Compound	Space group	System	Theory	Remark	Theoretical smallest direct gap [eV]	experiment
AlN	F-43m	(110) surface, 10.8 Å film	RPBE	-	2.721	AlN (F-43m): smallest direct gap 5.93 eV (film, spectroscopic ellipsometry)
KLiZnS2(100) surface	I-4m2, no. 119	t_film = 5.9 Å	MS2	-	1.738	-
Ge5SSe2Te2(11-20) surface	R3m, no. 160	t_film = 8.0 Å	LAK	doubtful	0.996	-
TlI	Cmcm	sheet, 3 layers	HSE06@PBE	-	2.757	bulk TlI (Cmcm): band gap 2.79 eV
NiSnAs2(11-20) surface	R3m, no. 160	t_film = 6.0 Å	DFT-PBE	doubtful: the gap is so narrow that the bands may be crossed or inverted	0.215	-
Sc3Al2N5	C2/m	(100) surface, 13.9 Å film	vdW-DF-C09	-	1.175	-
Sn3Se5S	R3	sheet, 1 layer	DFT (LDA)	-	1.080	bulk Sn3Se5S (alloy, P-3m1): optical gap 1.41 eV (300 K, piezoreflectance)
orthorhombic ZnSiN2(100) surface	Pna2_1, no. 33	t_film = 10.5 Å	HSE06@PBE	-	3.472	-
wurtzite SiGe	-	-	DFT-HSE06	-	1.117	-
rutile SnO2	P4_2/mnm, no. 136	-	PBE0@PBE	-	3.442	band gap 3.5 eV (approximate)
SrHBr(100) surface	P4/nmm, no. 129	t_film = 6.3 Å	HSE06@PBE	-	4.764	-
CoIrCl6	C2	-	DFT-HSE06	-	2.426	-